HSEsol predicts that Al<sub>2</sub>BaTe<sub>4</sub> in P4/nbm, #125 has a volume of 34.2 Å³/atom. Measurements on it find a volume of 34.77 Å³/atom (diffraction).

the RPA on the volume (on PBEsol's orbitals) gives YKSe<sub>2</sub> in R-3m, #166 a volume by the RPA of 28.44 Å³ per atom.

hybrid DFT (HSE06) predicts that SnBa<sub>2</sub>Br<sub>6</sub> in P-3m1, #164 has a computed band gap of 2.59 eV.

DFT (r2SCAN) predicts that Cr<sub>3</sub>Ba<sub>2</sub>O<sub>4</sub>Cl<sub>2</sub> in I4/mmm, #139 has a volume of 20.0 Å³/atom.

DFT (r2SCAN) predicts that Zn<sub>4</sub>CsP<sub>3</sub> in P4/mmm, #123 has an electronic permittivity by r2SCAN of 8.65.

DFT (PBE) predicts that sodium borofluoride (NaBF<sub>4</sub>) in I4<sub>1</sub>/a, #88 has an energy of formation of -2.92 eV/atom. Experimentally, NaBF4 (Cmcm) has a formation enthalpy of -1844.7 kJ/mol (298 K).

DFT (PBE) gives CaTlI<sub>3</sub> in R3c, #161 a volume of 45.0 Å³/atom.

r2SCAN+rVV10 gives TlSnBr3 in R3 an energy of formation of -0.81 eV/atom.

r2SCAN+D4 gives C<sub>6</sub>O<sub>2</sub>Cl<sub>6</sub> in P2<sub>1</sub>/c, #14 a net moment of 0.00 μB/atom.

DFT (r2SCAN) gives Ba3Ag2AuBi3 in P-62m (no spin) a density of 8.03 g/cm³, a cohesive energy of 3.30 eV/atom and a states at Fermi level of 0.02 per eV per atom.

DFT (r2SCAN) gives Cu<sub>3</sub>Y<sub>3</sub>Sb<sub>4</sub> in I-43d, #220 a volume of 21.9 Å³/atom.

r2SCAN+rVV10 gives the (001) surface of Bi2(PO4)Cl3 in P21/m a surface energy of 0.15 J/m2.

r2SCAN+U+rVV10 predicts that MnK<sub>2</sub>I<sub>6</sub> in P2<sub>1</sub>/c, #14 has a lead of parallel spins over the best other order of 20 meV per magnetic atom.

DFT (r2SCAN) gives NaPd3H6 in Cmmm a net moment of 0.00 μB/atom.

DFT (PBE) gives Al<sub>3</sub>Ni<sub>2</sub>Ca in P6/mmm, #191 a net moment of 0.00 μB/atom.

DFT (r2SCAN) predicts that gadolinium oxide hydroxide (GdO(OH)) in P2<sub>1</sub>/m, #11 has an energy of formation of -2.78 eV/atom.